Computed values

At the r2SCAN meta-GGA level, tetragonal Ru3CoSc4C8 [I-42m] (under 1.5 GPa) shows a relative volume change of -0.711 %.
According to DFT (PBEsol), Fe3Ge [Pm-3m] (spins 120° order) has a N(E) within ~0.2 eV of E_F of 1.685 states/eV per atom, an average band velocity magnitude at E_F of 1.160 10⁵ m/s, a maximum local spin moment of 1.734 Bohr magnetons and an energy difference E − E(ferromagnetic start) of 216.6 meV per Fe atom. As measured, Fe3Ge (Pm-3m) has an ordered moment of 2.2 μB (for Fe, by magnetisation measurements).